Calculated properties

1. YVO4 in I41/amd: r²SCAN+D4 cell volume per atom 13 A^3/atom [measured: volume 13.28 Å³/atom (diffraction)]